First-principles data

NaY2AgSe4 [P2/m, monoclinic], V_Ag⁰, 32-site supercell by HSE06 => calculated max. energy gap near E_F 2.554 eV, calculated energy gap between occupied and unoccupied states 0.000 eV
orthorhombic perovskite potassium niobium oxide, W_Nb, sublattice concentration 1/6 by HSE06 => calculated max. energy gap near E_F 2.697 eV, calculated energy gap between occupied and unoccupied states 0.000 eV
CsLi2Br3 [P-4m2], Te substituting for Br (4-fold site), 1 in 24 by r²SCAN+rVV10 => calculated max. energy gap near E_F 3.278 eV, calculated energy gap between occupied and unoccupied states 0.793 eV
Tl2ZrSe3 [P21/m] by HSE03 => calculated max. energy gap near E_F 0.947 eV, calculated energy gap between occupied and unoccupied states 0.947 eV
rhenium(III) iodide [P2_1/m, monoclinic] by r2SCAN => calculated max. energy gap near E_F 0.948 eV, calculated energy gap between occupied and unoccupied states 0.948 eV
silicon arsenide, As_Si⁰ (site 2 of 3) in a sheet, 36-site supercell by LDA => calculated max. energy gap near E_F 1.193 eV, calculated energy gap between occupied and unoccupied states 0.000 eV
tetradymite-type Bi2Se2Te, Lu_Bi, sublattice concentration 1/14 by r²SCAN+D3(BJ) => calculated max. energy gap near E_F 1.270 eV, calculated energy gap between occupied and unoccupied states 1.270 eV [expt.: undoped Bi2Se2Te (alloy, R-3m): band gap 0.25 eV (ARPES at 10-80 K)]
HfSiC2 [P-4m2] by HISS => calculated max. energy gap near E_F 0.970 eV, calculated energy gap between occupied and unoccupied states 0.970 eV
In2Ga5Sb7 [Cm, monoclinic] by HSE06 => calculated max. energy gap near E_F 0.549 eV, calculated energy gap between occupied and unoccupied states 0.549 eV
wurtz-kesterite Ag2ZnSiS4, Cl_S (site 2 of 4), sublattice concentration 1/16 by HSE06 => calculated max. energy gap near E_F 2.379 eV, calculated energy gap between occupied and unoccupied states 0.000 eV [expt.: undoped Ag2ZnSiS4 (monoclinic, Pc): band gap 3.28 eV (direct)]
Ba2SrV2O8 [R-3m, rhombohedral], Sr_i⁰, 26-site supercell by HSE06 => calculated max. energy gap near E_F 2.885 eV, calculated energy gap between occupied and unoccupied states 1.750 eV, net μ_spin per cell 2 Bohr magnetons, maximum site-projected spin moment 0.936 Bohr magnetons
hexagonal LiO [P63/mmc], Hf substituting for Li (site 2 of 2), 1 in 16 by CAM-B3LYP (remark: doubtful) => calculated max. energy gap near E_F 4.810 eV [expt.: undoped LiO (P63/mmc): optical gap 3.0 eV (powder, 295 K, UV/Vis diffuse reflectance)]
beta-SeO2 [Pmc21], Nb substituting for Se (site 1 of 2), 1 in 8 by HSE06 => calculated max. energy gap near E_F 2.777 eV, calculated energy gap between occupied and unoccupied states 2.082 eV, net μ_spin per cell 1 Bohr magnetons, maximum site-projected spin moment 0.449 Bohr magnetons
cubic antiperovskite Ca3GeO [Pm-3m, cubic], Se_O, sublattice concentration 1/8 by HSEsol => calculated max. energy gap near E_F 0.562 eV, calculated energy gap between occupied and unoccupied states 0.562 eV [expt.: Ca3GeO (Imma): optical gap 0.8 eV (from a Tauc plot for a direct gap, at room temperature, by diffuse reflectance, on a pressed powder)]
CuAl3As2Se2 [P-4m2], Sb substituting for As, 1 in 8 by evGW0@r²SCAN => calculated max. energy gap near E_F 1.490 eV, calculated energy gap between occupied and unoccupied states 1.490 eV
InAl7P4As4 [Pm, monoclinic], Ge_P (site 2 of 4), sublattice concentration 1/16 by LDA => calculated max. energy gap near E_F 1.412 eV, calculated energy gap between occupied and unoccupied states 0.000 eV
Al4As3Sb [P3m1, trigonal] by LC-ωPBE => calculated max. energy gap near E_F 5.663 eV, calculated energy gap between occupied and unoccupied states 5.663 eV
RuTlF6 [R-3], Ti substituting for Ru, 1 in 4 by r²SCAN+rVV10 => calculated max. energy gap near E_F 0.820 eV, calculated energy gap between occupied and unoccupied states 0.000 eV
Sn2Ge2Si3 [P1, triclinic] by r2SCAN => calculated max. energy gap near E_F 0.278 eV, calculated energy gap between occupied and unoccupied states 0.278 eV
Ca2MgS3 [P-3m1], Se substituting for S (next to 6 Ca), 1 in 12 by HSE12s => calculated max. energy gap near E_F 3.601 eV, calculated energy gap between occupied and unoccupied states 3.601 eV
Hf2ZrS4Se2 [P1, triclinic], Ti_Zr, sublattice concentration 1/4 by DD-RSH-CAM => calculated max. energy gap near E_F 1.556 eV, calculated energy gap between occupied and unoccupied states 1.556 eV
Cd5ZnSe6 [P3m1], neutral Se interstitial, 36-atom cell by mBJ => calculated max. energy gap near E_F 1.678 eV, calculated energy gap between occupied and unoccupied states 1.678 eV
bismuth orthoborate [P2_1/c, monoclinic], Se_O (site 1 of 3), sublattice concentration 1/24 by HSE12s => calculated max. energy gap near E_F 4.281 eV, calculated energy gap between occupied and unoccupied states 4.281 eV
ScCuHfS4 [Imma], Cl substituting for S (next to 1 Cu, 1 Hf and 2 Sc), 1 in 16 by HSE06 => calculated max. energy gap near E_F 0.953 eV, calculated energy gap between occupied and unoccupied states 0.000 eV